First-principles data

V4AgGaC2 (space group P-6m2) / r2SCAN / number of electrons in occupied 4p states per Ga atom: 2.3 / occupied Ga 4p band center relative to the Fermi level: -3.52 eV / number of electrons in occupied 2p states per C atom: 3.3 / occupied C 2p band center relative to the Fermi level: -4.69 eV
K2TlMnCl8 (space group P-1) / r²SCAN+U+rVV10 / hole effective density of states (Nv) at room temperature: 2.8e+20 cm^-3 / energy offset ΔE to the next same-spin valence band: 0.33 eV / magnitude of the VBM offset between spin channels: 0.44 eV
ZrGe3 (space group Cmcm) / r2SCAN / bulk elastic modulus: 108 GPa
spinel MnSc2Se4 / r2SCAN / maximum integrated spin magnetization within an atomic sphere: 4.30 μB; vs measured: ordered moment 3.57 μB (for Mn, 1.25 K, neutron powder diffraction)
CoIr2 (space group P-3m1) / r2SCAN / N(E_F): 1.07 per eV per atom
Pd14InTe (space group P4/mmm) / r2SCAN / elastic tensor component C11: 223 GPa / elastic tensor component C12: 124 GPa / elastic tensor component C13: 160 GPa / elastic tensor component C33: 199 GPa / elastic tensor component C44: 76.2 GPa / elastic tensor component C66: 26.4 GPa
HgBrF5 (space group C2/c) / r²SCAN + spin-orbit coupling / spin-splitting energy ΔE (VB): 0.00 meV / valence-band linear Rashba/Dresselhaus spin-splitting coefficient: 0.00 eV Å / energy separation of the spin-split conduction bands: 0.00 meV / CB spin-splitting coefficient α: 0.00 eV Å
Sr2ZnPtO6 (space group P21/c) / r2SCAN / plasma frequency: 1.28 eV / √⟨v_F²⟩: 1.46 ×10⁵ m/s / ρ_0 × λ: 48.3 ×10⁻¹⁶ Ω m² / lowest Drude plasma frequency: 1.20 eV / max. plasma freq.: 1.37 eV / ρ_0λ along the best axis: 43.0 ×10⁻¹⁶ Ω m²
V(SO4)2 (space group P1) / r²SCAN+U / calculated density: 2.87 g/cc
TmFeO3 (space group Pnma) / r²SCAN+U shifted to the HSE06 gap / refractive index at 589 nm for light polarized along a: 2.27 / n_b(589 nm): 2.21 / index of refraction along c at a wavelength of 589 nm: 2.25
LaZn (space group Cmcm) / r2SCAN / plasma frequency: 3.45 eV / √⟨v_F²⟩: 3.65 ×10⁵ m/s / ρ_0 × λ: 16.0 ×10⁻¹⁶ Ω m² / lowest Drude plasma frequency: 2.57 eV / max. plasma freq.: 4.14 eV / ρ_0λ along the best axis: 11.4 ×10⁻¹⁶ Ω m²
FrTl3Cl4 (space group Cmmm) / r²SCAN+rVV10 / NN Tl–Cl separation: 3.15 Å / NN Fr–Cl separation: 3.39 Å